Computed values

trigonal HfMo5N6 (#162); r2SCAN+SOC (remark: doubtful: it includes the strain energy of another functional's geometry); E_form: -0.7 eV/atom
zirconium(IV) selenide, 2D slab, uniaxially strained in-plane by +3%, normal to a shortest lattice vector; DFT (PBEsol); calculated lowest direct bandgap: 0.856 eV
wurtzite GaN (P63mc), +3% biaxial strain in the (11-20) plane; Stillinger-Weber (force field) (remark: without LO-TO splitting); highest-frequency Γ mode without LO–TO splitting: 839 cm^-1 [measured: unstrained GaN (P63mc): highest zone-centre phonon 692 cm⁻¹ (300 K, inelastic x-ray scattering)]
HfNbCr2Mo4 (P4/mmm), +1% uniaxial strain along [001]; r2SCAN meta-GGA; a-axis length: 4.411 angstrom; c-axis lattice parameter: 6.328 angstrom; D_calc: 10.24 g/cm³; mean distance to the closest neighbouring atom: 2.705 angstrom; shortest Nb nearest-neighbour distance: 2.696 angstrom; longest Nb–neighbour distance in the first coordination sphere: 2.696 angstrom
orthorhombic ordered NbW0.5Mo0.5O4 (#47); PET-OMat-S (machine-learned potential) (remark: doubtful: it relaxed to a cell whose proportions differ from the given one's by over 8%); V/N: 12 Å³ per atom
tetragonal LiBiO2 (#99), (100)-plane biaxial strain: +4.5%, cell clamped out of plane; r2SCAN+D4; total energy per atom referenced to zero strain: 13.91 meV atom⁻¹; mean in-plane stress (negative in compression): 3.465 GPa
rhombohedral LaBi2FeO6 (#146); r2SCAN meta-GGA; E_form: -1.9 eV/atom
Hg2SSe (R3m); PBE+D3(BJ); V/N: 28 Å³ per atom
monoclinic CoNi2Cu (#10), -2.4% isotropic strain within the (010) plane; DFT (PBEsol); electronic density of states near the Fermi level (within about 0.2 eV): 1.279 states/eV per atom; average band velocity magnitude at EF: 2.410 10⁵ m/s; spin polarization near EF: -72.34 %; highest spin moment of any atom: 1.683 Bohr magnetons; total energy per atom referenced to zero strain: 18.30 meV atom⁻¹
orthorhombic Ca3AsSb (#25), +2% isotropic strain within the (001) plane; DFT (PBE) (remark: doubtful); hole eff. mass (directional harmonic avg.): 0.735 m_e
Sr2MnO4 (I4/mmm), +1.6% biaxial strain in the (001) plane; HSEsol; calculated electronic band gap: 1.8 eV
tetragonal ordered Hf0.5Zr0.25Ti0.25O2 (#121), +2% strain along the [110] axis, no transverse cell relaxation; r2SCAN meta-GGA; calculated lowest direct bandgap: 3.868 eV
TaNb3N4 (Pmm2); LAK; V/N: 11 Å³ per atom
GaAl3N4 (P-43m), +2% biaxial strain in the (001) plane, other dimensions held; PET-OMAD-S (machine-learned potential); total energy per atom referenced to zero strain: 10.99 meV atom⁻¹; mean in-plane stress (negative in compression): 7.876 GPa
anatase-type tin(IV) oxide (#141), -1.2% isotropic strain within the (001) plane; r2SCAN meta-GGA; total energy per atom referenced to zero strain: 3.255 meV atom⁻¹; mean in-plane stress (negative in compression): -3.227 GPa
trigonal ordered Sc0.25In0.25Al0.5N (#156); DFT (PBEsol); K0: 165 GPa